crystal  symmetry  system  method  remark  result  experiment
L12 TaIr3  Pm-3m  -  DFT-PBE  -  V/N 15 A^3/atom  volume = 14.67 Å³/atom (diffraction)
SnSiC2  R3m  -  PBE+D3  -  frequency of the lowest Γ-point optical mode (negative values denote imaginary frequencies) 124.6 cm-1  -
monoclinic Ru2Ni2CuAl5  P2/m  uniaxial strain ∥ [001]: -1.2%  DFT-PBEsol  -  distance from aluminum to the furthest atom in its first coordination sphere 3.059 Å  -
Ba2Mn2Sb3Bi  Immm  +3% biaxial strain in the (001) plane  PET-OMat-S (machine-learned potential)  -  V/N 33 A^3/atom  -
hexagonal Zr5Sn3O  P63/mcm  +6.75% shear deformation between [0001] and [1-100]  DFT (r2SCAN)  -  density of states within about 0.4 eV of the Fermi energy 0.479 states/eV per atom; total energy per atom referenced to zero strain 17.23 meV/atom; shearing stress (τ) 4.382 GPa  -
orthorhombic indium oxide  Pnma  -  DFT (LDA)  -  formation energy -1.7 eV atom⁻¹  In2O3 (bixbyite, Ia-3): formation enthalpy = -926 kJ/mol
monoclinic VPtSe4  P2/m  -  LDA (VWN)  -  density of states within about 0.2 eV of the Fermi energy 0.518 states/eV per atom; spin polarisation in the vicinity of the Fermi level 61.45 %; largest atomic spin magnetic moment 1.174 Bohr magnetons  -
orthorhombic FeCo3PtNi3  Pmm2  uniaxial strain ∥ [010]: +1.2%  MACE-MPA-0 (machine-learned potential)  -  total energy per atom referenced to zero strain 1.656 meV/atom; σ (uniaxial, tension positive) 3.718 GPa  -
InAl4P3As2  R3m  +2.4% biaxial strain in the (0001) plane, other dimensions held  GFN1-xTB (tight binding)  -  total energy per atom referenced to zero strain 12.03 meV/atom; average in-plane stress (σ_xx + σ_yy)/2 (tensile > 0) 3.387 GPa  -
cubic Sc2PtGa  Fm-3m  -  PET-OMAD-S (machine-learned potential)  -  frequency of the lowest Γ-point optical mode (negative values denote imaginary frequencies) 61.72 cm-1  -
Ga5Al3Se6S2  P3m1  -  PBE+D3(BJ)  -  V/N 24 A^3/atom  -
LiAgIn2Te4  I-4  -  PET-OMat-S (machine-learned potential)  -  frequency of the lowest Γ-point optical mode (negative values denote imaginary frequencies) 31.80 cm-1  -
thortveitite-type magnesium pyrophosphate  -  (001) plane strained biaxially by -0.8%  DFT-PBEsol  -  lattice parameter a 6.396 Å; unit-cell parameter b 8.236 Å; cell parameter along the c axis 4.536 Å; density 3.176 g/cm³; mean nearest-neighbour (NN) spacing 1.627 Å; shortest bond length from P to its first coordination sphere 1.529 Å  unstrained Mg2P2O7 (monoclinic, P21/c): density = 3.06 g/cm³
orthorhombic CoAg  Cmmm  lattice parameters set to CoCu values  DFT-PBEsol  -  net magnetic moment μ 0.7 Bohr magnetons per atom  -
cubic B4SbP3  P-43m  -  DFT-PBE  doubtful  electron band mass 0.30 m0  -
GeSi5N8  I-4  -  GLLB-SC  -  computed band gap E_g 5.9 eV  -
hexagonal Mg5Co9P7  P-6  -  DFT (r2SCAN)  -  computed band gap E_g 0.0 eV  -
tetragonal SrCo2ZrO6  P4/mmm  -  DFT (r2SCAN)  doubtful  density of states within about 0.2 eV of the Fermi energy 0.131 states/eV per atom  -
Li2TaNbS6  R-3  -0.5% uniaxial strain along [0001]  SevenNet-0 (machine-learned potential)  -  V/N 19 A^3/atom  -
rhombohedral Ba2NdSbO6  R-3  uniaxial strain ∥ [0001]: -3.6%  DFT-PBEsol  doubtful: the cell may not be fully relaxed  lattice parameter a 6.123 Å; density 6.898 g/cm³; mean nearest-neighbour (NN) spacing 2.189 Å; shortest bond length from Ba to its first coordination sphere 2.795 Å; distance from barium to the furthest atom in its first coordination sphere 3.337 Å; mean transverse normal strain 1.136 %  -
monoclinic Cd2Zn2STe3  Pm  -  DFT-PBE  doubtful: it includes the strain energy of another functional's geometry  formation energy -0.4 eV atom⁻¹  -
rhombohedral Ba2LaRuO6  R-3  -  DFT (r2SCAN)  -  largest atomic spin magnetic moment 2.099 Bohr magnetons; energy difference ΔE with respect to the P-1 phase 0.07 meV/atom  Ba2LaRuO6 (P-1): ordered moment = 1.96 μB (powder, for Ru, neutron diffraction)
tetragonal Zr3GeO8  I-42m  (001) plane strained biaxially by -1.6%  DFT (LDA)  -  computed band gap E_g 4.1 eV  -
Co4Pd3Ni  Amm2  -1% biaxial strain in the (001) plane  PET-OMat-S (machine-learned potential)  -  total energy per atom referenced to zero strain 2.376 meV/atom; average in-plane stress (σ_xx + σ_yy)/2 (tensile > 0) -3.015 GPa  -